Simulation summary

1. LaFeSi in P4/nmm, no. 129: DFT (PBE) (remark: doubtful: it includes the strain energy of another functional's geometry) formation energy from the elements -0.58 eV/atom
2. MoPAs in Cmc2₁, no. 36: DFT (PBEsol) (remark: doubtful: it includes the strain energy of another functional's geometry) formation energy from the elements -0.47 eV/atom
3. SnGeSi₄O₁₂ in C2, no. 5: SevenNet-l3i5 (machine-learned potential) formation energy from the elements -2.33 eV/atom
4. In2Al8P5SbAs4 in Cm: rSCAN (remark: doubtful: it includes the strain energy of another functional's geometry) formation energy from the elements -0.57 eV/atom
5. YLuSe₂F₂ in R3̄m, no. 166: DFT (PBEsol) (remark: doubtful: it includes the strain energy of another functional's geometry) formation energy from the elements -2.85 eV/atom
6. Cu2HgI4 in P-42m: PBE+D3(BJ) formation energy from the elements -0.41 eV/atom
7. BiAsSb₂Se₃Te₃ in Pm, no. 6: RPBE+D3 (remark: doubtful: it includes the strain energy of another functional's geometry) formation energy from the elements -0.19 eV/atom
8. Pb3O4 in P42/mbc: MACE-MPA-0 (machine-learned potential) formation energy from the elements -1.20 eV/atom; vs lab value: formation enthalpy -1.088 eV/atom (tetragonal, 298 K)
9. CeAgCuGe2 in I-4m2: MACE-MPA-0 (machine-learned potential) formation energy from the elements -0.41 eV/atom
10. ScAg₂Al in Fm3̄m, no. 225: DFT (PBEsol) formation energy from the elements -0.38 eV/atom
11. Ga3AsPN in P21: DFT-LDA formation energy from the elements -0.45 eV/atom
12. RuNiSi4 in C2/m: DFT (PBE) formation energy from the elements -0.38 eV/atom
13. beta-Si3N4 in P63/m: PBE+D3 (remark: doubtful: it includes the strain energy of another functional's geometry) formation energy from the elements -1.17 eV/atom; vs lab value: formation enthalpy -828 kJ/mol (powder, 298.15 K, fluorine combustion calorimetry)
14. Zr₄CN₃ in C2/m, no. 12: DFT (PBEsol) formation energy from the elements -1.74 eV/atom
15. YSc₂N₃ in P3̄m1, no. 164: SCAN (remark: doubtful: it includes the strain energy of another functional's geometry) formation energy from the elements -2.12 eV/atom
16. HfZr₅Au₂Ag in Fmm2, no. 42: DFT (PBEsol) formation energy from the elements -0.34 eV/atom
17. K₂Ag₄S₃ in C2/m, no. 12: DFT (PBEsol) formation energy from the elements -0.50 eV/atom
18. TaW₂ in Fmmm, no. 69: PET-MAD-S 1.6 (machine-learned potential) formation energy from the elements -0.05 eV/atom
19. InGaO₃ in R3c, no. 161: SevenNet-0 (machine-learned potential) formation energy from the elements -1.70 eV/atom
20. ScInAlN₃ in Cc, no. 9: DFT (r2SCAN) formation energy from the elements -1.19 eV/atom
21. Co₃S₄ (tricobalt tetrasulfide) in Fd3̄m, no. 227: DFT (r2SCAN) formation energy from the elements -0.50 eV/atom; vs lab value: formation enthalpy -359 kJ/mol (cubic, 298 K)
22. RuCoNi₃Al₅ in Amm2, no. 38: PET-OMat-S (machine-learned potential) formation energy from the elements -0.65 eV/atom
23. ordered Sb₂Se₀.₅S₀.₅Te₂, nanosheet: PET-OMat-S (machine-learned potential) formation energy from the elements -0.14 eV/atom
24. PtP₂SnSe₆ in C2, no. 5, nanosheet, number of layers: 1: DFT-LDA (remark: doubtful: it includes the strain energy of another functional's geometry) formation energy from the elements -0.08 eV/atom
25. calcium acetylide-I: SevenNet-l3i5 (machine-learned potential) formation energy from the elements -0.07 eV/atom; vs lab value: formation enthalpy -59.8 kJ/mol (C11, 298 K)
26. ordered Ta₀.₅Nb₀.₅N in P6̄m2, no. 187: DFT (PBE) (remark: doubtful: it includes the strain energy of another functional's geometry) formation energy from the elements -1.20 eV/atom
27. AuInTe₂ in R3m, no. 160: PET-OMat-S (machine-learned potential) formation energy from the elements -0.23 eV/atom
28. GeSb₂Te₄ (GST124) in R3m, no. 160: PET-MAD-S 1.6 (machine-learned potential) (remark: doubtful: it includes the strain energy of another functional's geometry) formation energy from the elements -0.10 eV/atom; vs lab value: GeSb2Te4 (phase not stated): formation enthalpy -0.136 eV/atom
29. Hf₂Zr₆C₃N₅ in C2, no. 5: PBE+rVV10L (remark: doubtful: it includes the strain energy of another functional's geometry) formation energy from the elements -1.58 eV/atom
30. Hf₂ZrCN₂ in Pm, no. 6: optB88-vdW (remark: doubtful: it includes the strain energy of another functional's geometry) formation energy from the elements -1.77 eV/atom
31. YPtZn in I4mm, no. 107: revPBE (remark: doubtful: it includes the strain energy of another functional's geometry) formation energy from the elements -0.73 eV/atom
32. VMo3Te4S4 in Pm: vdW-DF-cx (remark: doubtful: it includes the strain energy of another functional's geometry) formation energy from the elements -0.60 eV/atom